γ-GaSe / HSE06@PBE / calculated lowest direct band-gap energy E$_{dir}$ 1.704 eV [measured: band gap 2.0 eV]
CdS (P6$_3$mc, hexagonal) / PBE0@PBE / calculated lowest direct band-gap energy E$_{dir}$ 2.607 eV [measured: CdS (sphalerite, F-43m): band gap 2.42 eV (298 K)]
WSSe (P-3m1, trigonal), -2.4% isotropic strain within the (0001) plane / HSE06@PBE / calculated lowest direct band-gap energy E$_{dir}$ 2.481 eV [measured: WSSe (alloy, P63/mmc): optical gap 1.77 eV (1 layer, micro-photoluminescence peak)]
ZrBr$_4$ (P2/c, monoclinic), +1.5% isotropic strain within the (001) plane / HSE06@PBE / calculated lowest direct band-gap energy E$_{dir}$ 4.257 eV
ScAlO$_3$ (R3c, rhombohedral) / DFT-HSE06 / calculated lowest direct band-gap energy E$_{dir}$ 6.776 eV
2H-WSe2 (P63/mmc), -4.5% uniaxial strain along [0001] / DFT (LDA) / calculated lowest direct band-gap energy E$_{dir}$ 1.507 eV [measured: unstrained WSe2 (2H, P63/mmc): smallest direct gap 1.73 eV]
Ca$_2$ScTaO$_6$ (P4/mmm, tetragonal) / HSE03 / calculated lowest direct band-gap energy E$_{dir}$ 3.127 eV
GaN, +3% isotropic strain within the (0001) plane / GW (G0W0 from PBE) / calculated lowest direct band-gap energy E$_{dir}$ 2.625 eV [measured: unstrained GaN (hexagonal, P63mc): band gap 3.4 eV]
GaAlN2 (R3m) / HSE06@PBE / calculated lowest direct band-gap energy E$_{dir}$ 3.808 eV
galena (PbS) (Fm-3m) / revPBE / calculated lowest direct band-gap energy E$_{dir}$ 0.725 eV [measured: smallest direct gap 0.41 eV (rocksalt, 300 K)]
Y2GaVO7 (Cm), -0.75% uniaxial strain along [010] / DFT-PBEsol / calculated lowest direct band-gap energy E$_{dir}$ 3.001 eV
B3 LiCl / GW (G0W0 from PBEsol) / calculated lowest direct band-gap energy E$_{dir}$ 8.664 eV [measured: LiCl (NaCl structure, Fm-3m): band gap 9.4 eV]
B3 AlP, -0.8% isotropic strain within the (001) plane / GW (G0W0 from PBE) / calculated lowest direct band-gap energy E$_{dir}$ 4.038 eV [measured: unstrained AlP (zincblende, F-43m): smallest direct gap 3.62 eV (298 K)]
K4PtNiH4 (P4/mmm) / B3LYP / calculated lowest direct band-gap energy E$_{dir}$ 1.467 eV
Al$_5$InAsSb$_5$ (Cm, monoclinic), cell parameters taken from InGa$_5$AsSb$_5$ / DFT-r2SCAN / calculated lowest direct band-gap energy E$_{dir}$ 0.990 eV
phoenicochroite (CrPb$_2$O$_5$), uniaxial [100] strain of +0.8% / DFT-HSE06 / calculated lowest direct band-gap energy E$_{dir}$ 3.022 eV